First-principles data

DFT-PBE gives the Mo-Mn-Pb compound MoMnPb4 [P6222] a lattice constant a of 5.807 Å and a lattice constant c of 14.48 Å.
MACE-MPA-0 (machine-learned potential) predicts that MnFeCoNi5 [Pmm2] (+1% biaxial strain in the (001) plane, other dimensions held) has an energy relative to the unstrained cell of 2.831 meV/atom and a mean in-plane stress, positive in tension of 3.910 GPa.
WC predicts that Al7P3As2Sb2 [R3m] has an electron effective mass of 0.34 electron masses.
DFT-PBE gives Pb2MoO5 [C2/m] (+2% uniaxial strain along [010], other dimensions held) (remark: doubtful) a hole mass (harmonic mean over directions) of 2.778 m_e.
rev-vdW-DF2 gives ordered GeTe0.5Se0.5 [Pmc21] (-3.6% uniaxial strain along [100], other dimensions held) a mean distance to the nearest neighbour of 2.622 Å, a shortest distance from Te to its first shell of neighbours of 2.762 Å and a longest distance from Te to its first shell of neighbours of 2.848 Å.
RPBE gives a free-standing 2D crystal of chromium silicon telluride (CrSiTe3) an electron affinity of 4.35 eV.
PET-OMAD-S (machine-learned potential) gives In4NPAs2 [Pm] (+1.2% uniaxial strain along [010]) an energy relative to the unstrained cell of 0.922 meV/atom and a uniaxial stress, positive in tension of 0.985 GPa.
DFT-PBEsol predicts that ordered RuGe0.25Si0.75 [Pm] has a theoretical band gap of 0.00 eV.
PET-MAD-S 1.6 (machine-learned potential) predicts that InGa2B3N6 [P3m1] has a bulk modulus of 227 GPa.
PBE+U predicts that K3CoO3 [C2/m] has a theoretical gap between filled and empty bands at the mesh's k-points, which can be wider than the band gap (0 if under 0.1 eV) of 1.89 eV.
DFT-PBEsol predicts that RuMn3O8 [Pm] (remark: not the ground state; doubtful) has a density of states within about 0.4 eV of the Fermi level of 0.260 states/eV per atom, a spin polarisation near the Fermi level of 33.91 % and a largest spin moment on one atom of 2.458 μB.
DFT (LDA) gives GaB3N2As2 [Pmm2] a volume of 13.2 Å³ per atom.
DFT-PBE predicts that the Fe-Co-Pd compound Fe2Co3Pd3 [P4mm] has a density of states within about 0.2 eV of the Fermi level of 0.756 states/eV per atom, a spin polarisation near the Fermi level of -57.76 % and a largest spin moment on one atom of 2.933 μB.
LAK predicts that SrAgSCl [P4/nmm] has a theoretical smallest direct gap of 1.976 eV.
PET-MAD-S 1.6 (machine-learned potential) predicts that ordered YAlGe0.75Si0.25 [Amm2] has a lowest optical phonon at the zone centre (negative if imaginary) of 74.40 cm⁻¹.
DFT (r2SCAN) predicts that CoAs [P63/mmc] has a lattice constant a of 3.528 Å, a lattice constant c of 4.983 Å, a density of 8.275 g/cm³ and a mean distance to the nearest neighbour of 2.388 Å. When CoAs (orthorhombic, Pnma) is measured, the density is 8.22 g/cm³ (298 K).
DFT (LDA) gives zinc tin oxide (ZnSnO2) [P4mm] an electron effective mass of 0.48 electron masses.
AM05 predicts that a sheet of Pd2SeTe has a density of states within about 0.2 eV of the Fermi level of 0.716 states/eV per atom.
DFT-PBEsol gives the Co-Pt-Ni-Cu compound CoPtNi4Cu2 [P3m1] (at 5 GPa) a change in volume of -2.199 %.
EAM (force field) predicts that the Fe-Pt-Ni compound Fe5Pt3Ni4 [Pm] (-1.2% biaxial strain in the (001) plane) has a volume of 11.5 Å³ per atom.
DFT-PBEsol predicts that ordered Sn0.5Ge0.25Si0.25O2 [Pm] (+0.75% biaxial strain in the (001) plane) has an electron effective mass of 0.23 electron masses.
PBE+U predicts that iron zirconium oxide (FeZr2O5) [Cmcm] has a formation energy of -3.29 eV per atom.
HSE06@PBE gives a free-standing 2D crystal of PtSSe (remark: doubtful) an electron affinity of 4.34 eV.
HSE06@PBE gives GeBi4Te7 [P-3m1] (+1% biaxial strain in the (0001) plane) (remark: doubtful: the step to a band edge, which was taken from another method's bands, may not hold here) a theoretical smallest direct gap of 0.574 eV. In experiments on unstrained GeBi4Te7 (layered, alternating Bi2Te3 quintuple and GeBi2Te4 septuple layers, PbBi4Te7 type, P-3m1), the band gap is 0.17 eV (single crystal, 23 K, ARPES).
PBE+D3(BJ) gives zirconium disulfide (ZrS2) [P-3m1] a theoretical band gap of 0.65 eV. Experiment gives it a band gap of 1.82 eV.
LAK gives PbIn [R-3m] a density of states within about 0.2 eV of the Fermi level of 0.465 states/eV per atom and a mean Fermi velocity of 11.27 10⁵ m/s.
DFT-PBEsol predicts that YSc3Al3N7 [R3m] (+2.4% biaxial strain in the (0001) plane) has an energy relative to the unstrained cell of 17.79 meV/atom and a mean in-plane stress, positive in tension of 11.18 GPa.
DFT-PBEsol predicts that La2Pd2Pb [P4/mbm] has a lattice constant a of 7.955 Å, a lattice constant c of 3.844 Å, a density of 9.528 g/cm³ and a mean distance to the nearest neighbour of 2.925 Å. In the lab, it shows a = 7.951, c = 3.934 Å (diffraction).
DFT-PBE predicts that Zr4Ti2NbN7 [R-3m] (+0.5% biaxial strain in the (0001) plane) has a lattice constant a of 3.183 Å, a lattice constant c of 54.01 Å, a density of 6.848 g/cm³, a mean distance to the nearest neighbour of 2.231 Å, a shortest distance from Nb to its first shell of neighbours of 2.227 Å and a longest distance from Nb to its first shell of neighbours of 2.227 Å.
DFT-PBE gives TiWAl [P-6m2] a volume of 16.0 Å³ per atom.
PET-OMat-S (machine-learned potential) gives germanium telluride (GeTe) [F-43m] (remark: doubtful: it includes the strain energy of another functional's geometry) an energy relative to the rocksalt structure of 243.1 meV/atom.
rev-vdW-DF2 predicts that Ag4NCl [P-6m2] has a formation energy of 0.63 eV per atom.